{"compound": "MgAgAs-type LuNiSb", "method": "DFT (LDA)", "atomic volume [Å³/atom]": 18.9, "measured": "volume = 20.04 Å³/atom (diffraction)"}
{"compound": "A15 Fe", "system": "(001) in-plane biaxial strain of +1.2%", "method": "MEAM (force field)", "atomic volume [Å³/atom]": 12.2, "measured": "unstrained Fe (Im-3m): volume = 11.76 Å³/atom (298 K, diffraction)"}
{"compound": "Be4Se3O", "space_group": "P-43m", "system": "-2% uniaxial deformation along [110]", "method": "DFT (LDA)", "atomic volume [Å³/atom]": 13.3}
{"compound": "barium strontium gold antimonide (BaSr3Au4Sb4)", "space_group": "C2/m", "method": "PET-OMat-S (machine-learned potential)", "atomic volume [Å³/atom]": 29.7}
{"compound": "Ba2AuCu", "space_group": "R3m", "method": "PET-OMAD-S (machine-learned potential)", "atomic volume [Å³/atom]": 38.0}
{"compound": "tungsten silicide (W2Si)", "space_group": "I4/mcm", "method": "DFT-r2SCAN", "atomic volume [Å³/atom]": 14.4}
{"compound": "potassium indium chloride (KInCl3)", "space_group": "R3", "method": "MACE-MPA-0 (machine-learned potential)", "atomic volume [Å³/atom]": 33.6}
{"compound": "intermetallic BaRh3Al2", "space_group": "P6/mmm", "method": "SevenNet-0 (machine-learned potential)", "atomic volume [Å³/atom]": 18.5}
{"compound": "calcium lead telluride (Ca4PbTe5)", "space_group": "I4/mmm", "system": "2 GPa", "method": "PET-OMAD-S (machine-learned potential)", "atomic volume [Å³/atom]": 30.3}
{"compound": "D03 Mg3La", "method": "DFT-HSE06", "atomic volume [Å³/atom]": 26.3, "measured": "volume = 26.29 Å³/atom (diffraction)"}
{"compound": "indium gallium aluminum arsenide (In2GaAl2As5)", "space_group": "R3m", "system": "1 GPa", "method": "r2SCAN+D4+SOC", "atomic volume [Å³/atom]": 24.4}
{"compound": "Mo5RhAl2", "space_group": "P-4m2", "method": "r2SCAN+SOC", "atomic volume [Å³/atom]": 15.0}
{"compound": "Cu2CdGeSe3Te", "space_group": "Cm", "system": "-1% uniaxial deformation along [010]", "method": "MACE-MPA-0 (machine-learned potential)", "atomic volume [Å³/atom]": 25.3}
{"compound": "zirconium telluride (ZrTe2)", "space_group": "R-3m", "method": "r2SCAN+rVV10", "atomic volume [Å³/atom]": 32.2}
{"compound": "intermetallic YZrIn", "space_group": "I4mm", "method": "N12", "atomic volume [Å³/atom]": 24.9}
{"compound": "ZnIn2SnP4", "space_group": "I-42m", "method": "r2SCAN+rVV10", "atomic volume [Å³/atom]": 23.9}
{"compound": "potassium cadmium tin sulfide (K2CdSnS4)", "space_group": "C2", "system": "-0.8% uniaxial deformation along [010]", "method": "DFT-PBEsol", "atomic volume [Å³/atom]": 27.9}
{"compound": "InAl3SbAs3", "space_group": "Pm", "method": "DFT-HSE06", "atomic volume [Å³/atom]": 25.8}
{"compound": "sodium silver bromide (NaAgBr2)", "space_group": "R-3m", "method": "TM", "atomic volume [Å³/atom]": 24.4}
{"compound": "intermetallic Ag8Ga", "space_group": "I4/mmm", "method": "r2SCAN+rVV10", "atomic volume [Å³/atom]": 16.8}
{"compound": "SrSnSO6", "space_group": "P312", "method": "DFT-r2SCAN", "atomic volume [Å³/atom]": 12.8}
{"compound": "tungsten aluminum carbide (W2AlC)", "space_group": "P63/mmc", "method": "PET-OMat-S (machine-learned potential)", "atomic volume [Å³/atom]": 13.5}
{"compound": "platinum nickel silicide (PtNiSi)", "space_group": "P3m1", "system": "+1.2% uniaxial deformation along [1-100]", "method": "MACE-MPA-0 (machine-learned potential)", "atomic volume [Å³/atom]": 13.8}
{"compound": "intermetallic AgTaWMo", "space_group": "Cmm2", "method": "EAM (force field)", "atomic volume [Å³/atom]": 16.9}
{"compound": "intermetallic Ta2FeCoPt4", "space_group": "Cmmm", "method": "DFT-r2SCAN", "atomic volume [Å³/atom]": 14.7}
{"compound": "magnesium zinc oxide (MgZn2O3)", "space_group": "Pmn21", "method": "DFT-r2SCAN", "atomic volume [Å³/atom]": 11.8}
{"compound": "ordered Hf0.5Ti1.5C", "space_group": "Pm", "method": "HSEsol", "atomic volume [Å³/atom]": 13.6}
{"compound": "calcium scandium gold oxide (Ca2ScAuO6)", "space_group": "Fm-3m", "method": "vdW-DF3-opt1", "atomic volume [Å³/atom]": 12.5}
{"compound": "tin telluride (SnTe3)", "space_group": "P4/mmm", "method": "LAK", "atomic volume [Å³/atom]": 34.5}
{"compound": "Ni2Ge3O8", "space_group": "C2/m", "method": "SOGGA", "atomic volume [Å³/atom]": 10.1}
{"compound": "strontium lead tin oxide (Sr2PbSnO6)", "space_group": "P21/c", "system": "8 GPa", "method": "DFT-PBEsol", "atomic volume [Å³/atom]": 13.2}
{"compound": "zirconium titanium molybdenum nitride (ZrTiMo2N4)", "space_group": "Pmmm", "method": "DFT-r2SCAN", "atomic volume [Å³/atom]": 10.4}